1. CsK₂BiF₆ (R3, rhombohedral), external pressure of 6 GPa: DFT (r2SCAN) calculated bandgap energy 5.42 eV
2. SnS₂ (tin disulfide) (Fd3̄m, cubic), uniaxial [001] strain of -1.2%: DFT (r2SCAN) calculated bandgap energy 1.47 eV [measured: SnS2 (P-3m1): band gap 2.21 eV (single crystal, grown by chemical vapor transport)]
3. ZrZnSn₂ (P4/mmm, tetragonal), external pressure of 1.5 GPa: LDA+SOC calculated bandgap energy 0.00 eV
4. In₄AlPAs₄ (Imm2, orthorhombic): DFT-PBEsol (remark: doubtful: the gap is so narrow that the bands may be crossed or inverted) calculated bandgap energy 0.12 eV
5. Au2Ni4In2BC (I4/mmm): hybrid DFT (HSE06) calculated bandgap energy 0.00 eV
6. LaAlS2 (Pmn21): hybrid DFT (HSE06) calculated bandgap energy 1.79 eV
7. Ca₂PtAuP₂ (P6̄m2, hexagonal), +4.5% biaxial strain in (001), no Poisson relaxation: optPBE-vdW calculated bandgap energy 0.00 eV
8. SrAg₄Hg (P6̄m2, hexagonal): hybrid DFT (HSE06) calculated bandgap energy 0.00 eV
9. Sn₂PbSi (P6̄m2, hexagonal), -3% [0001] uniaxial strain, lateral dimensions fixed: hybrid DFT (HSE06) calculated bandgap energy 0.00 eV
10. MoTlOCl4 (C2), -1.5% biaxial strain in the (100) plane: DFT (r2SCAN) calculated bandgap energy 0.62 eV
11. NaIn₃P₂Te₂ (P4̄m2, tetragonal): vdW-DF3-opt1 calculated bandgap energy 0.18 eV
12. GaAl₇N₈ (P3m1, trigonal): DFT-PBEsol calculated bandgap energy 3.45 eV
13. K₄Cu₄SeS₃ (Imm2, orthorhombic), biaxially strained by +2.4% in the (010) plane: hybrid DFT (HSE06) calculated bandgap energy 1.45 eV
14. Ru6Zn4SiGe (C2/m): DFT-PBEsol calculated bandgap energy 0.00 eV
15. PtF₃ (platinum trifluoride) (R3̄c, rhombohedral): hybrid DFT (HSE06) (remark: doubtful: it relaxed to a cell whose proportions differ from the given one's by over 8%) calculated bandgap energy 0.00 eV
16. MgTe (magnesium telluride) (R3̄m, rhombohedral): B1WC calculated bandgap energy 2.87 eV [measured: MgTe (F-43m): band gap 3.6 eV]